{"compound": "LaBiTh2O4", "space_group": "P4/mmm", "method": "HSE06", "mean atomic volume [Å^3/atom]": 19.1}
{"compound": "NaSc2AsS2(01-18) surface", "space_group": "R-3m", "method": "r2SCAN", "ionization energy [eV]": 4.16}
{"compound": "SnICl", "space_group": "Pnma", "method": "r²SCAN, without spin-orbit coupling, averaged at 300 K, over all directions", "avg. mh* [m_e]": 2.41}
{"compound": "Ge4Te3S", "space_group": "R3m", "method": "r²SCAN+rVV10", "mean atomic volume [Å^3/atom]": 26.0}
{"compound": "KSnSb", "space_group": "P3m1", "method": "HSE06", "calculated E_gap [eV]": 0.76, "experiment": "KSnSb (P63mc): band gap = 0.54 eV (powder, diffuse reflectance)"}
{"compound": "Rb2Tl2PdSn2Te9", "space_group": "Fmmm", "system": "temperature: 300", "method": "r²SCAN+rVV10", "maximum directional lattice thermal conductivity at 300 K from the Boltzmann transport equation with r2SCAN [W/m-K]": 0.63, "isotopically pure average lattice thermal conductivity at 300 K (r2SCAN, BTE) [W/m-K]": 0.47, "four-phonon scattering fraction for heat-carrying modes at 300 K from the Boltzmann transport equation with r2SCAN [%]": 15.7, "Λ50 at 300 K (phonon BTE, r2SCAN) [nm]": 11.6, "BTE-calculated LTC along the a axis at 300 K using r2SCAN [W/m-K]": 0.40, "b-axis κl at T = 300 K obtained by solving the BTE with the r²SCAN functional [W/m-K]": 0.39}
{"compound": "Bi2Te3", "space_group": "P63/mmc", "method": "vdW-DF-cx", "volumetric mass density [g/cc]": 7.63, "decomposition energy (negative if stable) [meV atom⁻¹]": 22, "experiment": "Bi2Te3 (tellurobismuthite, R-3m): density = 7.74 g/cm³"}
{"compound": "TiCl2", "space_group": "Cmcm", "method": "r²SCAN+U+rVV10", "shear modulus μ [GPa]": 16, "modulus of elasticity [GPa]": 39}
{"compound": "Sr2Bi2ZnTi3O12(001) surface", "space_group": "Cmm2", "method": "r2SCAN", "remark": "may be polar", "E_surf [J m-2]": 0.99}
{"compound": "Ta2MoCN2", "space_group": "P3m1", "method": "r2SCAN", "volumetric mass density [g/cc]": 12.91, "decomposition energy (negative if stable) [meV atom⁻¹]": 68, "cohesive energy (E_coh) [eV atom⁻¹]": 7.35, "D(EF) [per eV per atom]": 0.12}
{"compound": "FeTiN2", "space_group": "R-3m", "method": "r2SCAN", "shear modulus μ [GPa]": 145, "modulus of elasticity [GPa]": 367}
{"compound": "Cu5Zn4Al", "space_group": "P4/m", "method": "r2SCAN", "root mean square Fermi velocity [10⁵ m/s]": 12.25, "a-axis plasma frequency [eV]": 8.36, "b-axis plasma frequency [eV]": 8.36, "ħω_p,c [eV]": 8.04}
{"compound": "Cu3Ge", "space_group": "I4/mmm", "method": "r2SCAN", "formation energy per atom [eV atom⁻¹]": 0.03}
{"compound": "CuAu2O4", "space_group": "P21/c", "method": "r²SCAN+U", "shear modulus μ [GPa]": 41, "modulus of elasticity [GPa]": 108}
{"compound": "Sr(BrO3)2", "space_group": "P21", "method": "r2SCAN", "formation energy per atom [eV atom⁻¹]": -0.70}
{"compound": "Tl2Zn3Te4", "space_group": "P-3m1", "method": "HSE06", "calculated E_gap [eV]": 0.42}